First-principles data

rhombohedral SrAl$_2$TiO$_6$ [R32] by SCAN => theoretical E$_g$ 2.16 eV
Ga4TeSeS2, 2D sheet, +1% biaxial strain in its plane by PBEsol (remark: doubtful) => EA 4.35 eV
tetragonal SnSi$_2$ [I4/mmm] by MACE-MPA-0 (machine-learned potential) => average volume per atom 19.8 Å³ per atom
monoclinic HfPtS$_4$ [P2/m], (001) in-plane biaxial strain of +0.8% by GW (G₀W₀@LDA) => theoretical E$_g$ 1.32 eV
trigonal GaVGe$_2$ [P3m1] by PBE (remark: doubtful) => magnetic moment 0.02 μB per atom
hexagonal TaNbTiN$_3$ [P$\bar{6}$m2], +2% [11$\bar{2}$0] uniaxial strain, lateral dimensions fixed by PBE => theoretical E$_g$ 0.00 eV
orthorhombic CoNiCu$_2$ [Imm2], [001] axis strained uniaxially by -1.5% by PBEsol => average volume per atom 10.9 Å³ per atom
orthorhombic KLaHfTiO$_6$ [Pmm2], (100) in-plane biaxial strain of +1.2% by PBEsol => length of lattice vector a 3.961 Å, b 16.13 Å, cell length c 4.081 Å, theoretical density 6.375 g/cc, average nearest-neighbor distance 2.098 Å, min. O–1NN distance 1.836 Å
A-type Y$_2$O$_3$ by PBEsol => lowest optical-branch frequency at the BZ center (negative for an imaginary mode) 140.1 1/cm
orthorhombic CuSe, [001] axis strained uniaxially by +0.75% by MS2 => theoretical E$_g$ 0.00 eV
GaAlN2 [P3m1], +2.4% biaxial strain in the (0001) plane by PET-OMat-S (machine-learned potential) => average volume per atom 11.6 Å³ per atom
ZrO2 [P42/nmc], +2% uniaxial strain along [110] by PBEsol (remark: without LO-TO splitting) => highest-frequency Γ mode without LO–TO splitting 636 1/cm; vs observed: unstrained ZrO2 (tetragonal, P42/nmc): highest zone-centre phonon = 648 cm⁻¹ (powder, Raman spectroscopy)